First-principles data

We ran HSE06@PBE on Cd$_{3}$HgS$_{4}$ (Cm, no. 8) and found that its computed band gap is 1.49 eV.
When Al$_{3}$ScB$_{2}$N$_{6}$ (P3m1, no. 156) (pressure: 16 GPa) is calculated with DFT-PBE, the lattice constant a is 2.939 Å, the lattice constant c is 14.57 Å, the density is 3.527 g/cm³, the mean distance to the nearest neighbour is 1.717 Å, the shortest distance from Al to its first shell of neighbours is 1.815 Å and the longest distance from Al to its first shell of neighbours is 1.872 Å.
We ran DFT-PBEsol on GaInO$_{3}$ (R3c, no. 161) ((10-10) plane strained biaxially by +2%, remaining dimensions unchanged) and found that its mean distance to the nearest neighbour is 1.995 Å, its shortest distance from In to its first shell of neighbours is 2.137 Å and its longest distance from In to its first shell of neighbours is 2.270 Å.
When ScInN2 (P4/mmm) is calculated with GW (G0W0 from PBE), the computed smallest direct gap is 1.513 eV.
When rock-salt AgCl (Fm-3m) is calculated with DFT-PBEsol, the volume is 20.2 Å³ per atom. Measurements on it find a volume of 21.33 Å³/atom (diffraction).
When an atomically thin sheet of FeMnTe$_{2}$ (uniaxial strain of +2% in the sheet plane, transverse to the shortest primitive vector, no Poisson relaxation) is calculated with SevenNet-0 (machine-learned potential), the energy relative to the unstrained cell is 1.825 meV/atom and the uniaxial stress, positive in tension is 0.815 N/m.
When WHf$_{2}$ (Fmmm, no. 69) is calculated with DFT (LDA) (remark: doubtful: it includes the strain energy of another functional's geometry), the formation energy is 0.16 eV per atom.
When Sn$_{2}$Ag$_{3}$Ni$_{3}$ (Pm, no. 6) (uniaxially strained by -0.8% along [100]) is calculated with DFT-PBEsol, the lattice constant a is 5.182 Å, the lattice constant b is 4.345 Å, the lattice constant c is 5.462 Å, the density is 9.967 g/cm³, the mean distance to the nearest neighbour is 2.591 Å and the shortest distance from Ni to its first shell of neighbours is 2.511 Å.
When Al$_{2}$PAs (P3m1, no. 156) (under biaxial strain of +1.5% in the (0001) plane) is calculated with HSE06@PBE, the computed band gap is 2.09 eV.
When HfFe$_{2}$BaO$_{6}$ (P4/mmm, no. 123) is calculated with HSEsol, the magnetic moment is 1.00 μB per atom.
We ran DFT-PBE on Ni$_{2}$CoRuSi$_{8}$ (P4/mmm, no. 123) and found that its density of states within about 0.4 eV of the Fermi level is 0.323 states/eV per atom.
When SnSi$_{6}$C$_{7}$ (R3m, no. 160) (-2.25% strain along [0001], no Poisson relaxation) is calculated with PBEsol+D3, the computed band gap is 0.39 eV.
When TiV2NbO8 (Cmmm) (-1% uniaxial strain along [100]) is calculated with DFT-PBE, the volume is 10.7 Å³ per atom.
When Sc$_{2}$Ge$_{2}$S$_{5}$ (P-3m1, no. 164) is calculated with PBE+D2, the computed band gap is 0.87 eV.
We ran DFT-PBE on body-centered cubic molybdenum (pressure: 3 GPa) and found that its lattice constant a is 3.151 Å, its density is 10.19 g/cm³, its mean distance to the nearest neighbour is 2.729 Å, its shortest distance from Mo to its first shell of neighbours is 2.729 Å, its longest distance from Mo to its first shell of neighbours is 2.729 Å and its change in volume is -1.118 %. When Mo (Im-3m) at ambient pressure is measured, the density is 10.22 g/cm³ (at STP). When Mo (bcc, Im-3m) at ambient pressure is measured, a = 3.14 Å (293 K).
When rhodium aluminide (P-6m2, no. 187) is calculated with r2SCAN+rVV10, the formation energy is -0.81 eV per atom. Experiment gives RhAl (Pm-3m) a formation enthalpy of -212.7 kJ/mol (powder, direct synthesis calorimetry).
When LiH (Fm-3m) is calculated with DFT-r2SCAN (remark: without LO-TO splitting), the highest zone-center phonon is 606 cm⁻¹. Experiment gives it a highest zone-centre phonon of 592.4 cm⁻¹.
We ran GFN1-xTB (tight binding) on Sn5Ge3 (P-43m) (+1.2% biaxial strain in the (001) plane) and found that its volume is 29.8 Å³ per atom.
We ran r2SCAN+rVV10 on PtHfS$_{4}$ (P2/m, no. 10) (remark: without LO-TO splitting) and found that its highest zone-center phonon is 352 cm⁻¹.
When GaCuFeCr (P4mm, no. 99) (pressure: 16 GPa) is calculated with PET-OMat-S (machine-learned potential) (remark: doubtful: it relaxed to a cell whose proportions differ from the given one's by over 8%), the volume is 11.4 Å³ per atom.
When CdHgTe$_{2}$ (Ima2, no. 46) is calculated with r2SCAN+rVV10 (remark: doubtful: it includes the strain energy of another functional's geometry), the energy relative to the P-4m2 order is -0.566 meV/atom.
When WMoO4 (Cmmm) (-1.5% uniaxial strain along [010]) is calculated with DFT-PBE, the longest distance from W to its first shell of neighbours is 2.027 Å and the mean transverse strain is 0.267 %.
We ran GFN1-xTB (tight binding) on AlB$_{5}$N$_{3}$P$_{3}$ (P3m1, no. 156) and found that its density of states within about 0.4 eV of the Fermi level is 0.072 states/eV per atom.
When an atomically thin sheet of SnSSe (cell parameters taken from PtSSe) is calculated with DFT (LDA) (remark: doubtful), the electron affinity is 5.50 eV.
We ran SCAN on NbFeS$_{4}$ (P-6m2, no. 187) and found that its density of states within about 0.2 eV of the Fermi level is 0.418 states/eV per atom, its spin polarisation near the Fermi level is -37.90 % and its largest spin moment on one atom is 2.317 μB.
When TaTi$_{3}$Si$_{8}$ (Cm, no. 8) (uniaxially strained by +3.6% along [010]) is calculated with SevenNet-l3i5 (machine-learned potential), the energy relative to the unstrained cell is 8.693 meV/atom and the uniaxial stress, positive in tension is 5.340 GPa.
We ran GW (G0W0 from PBE) on MoSTe (R3m) (-3% biaxial strain in the (0001) plane) and found that its computed band gap is 0.79 eV.
When GaInS$_{2}$Te (Imm2, no. 44) is calculated with DFT (LDA), the computed band gap is 1.69 eV.
When Mg2OsH6 (Fm-3m) (+2% biaxial strain in the (111) plane) is calculated with HSE06@PBE, the computed band gap is 4.56 eV.
We ran vdW-DF on NbHf (P2$_{1}$/m, no. 11) and found that its bulk modulus is 126 GPa.
When NiPdFeMn (P4mm, no. 99) is calculated with SevenNet-0 (machine-learned potential), the volume is 13.0 Å³ per atom.
When Ge$_{2}$Ga$_{2}$Te$_{5}$ (R3m, no. 160) (under biaxial strain of +0.75% in the (0001) plane) is calculated with DFT (LDA) (remark: doubtful), the density of states within about 0.2 eV of the Fermi level is 0.265 states/eV per atom.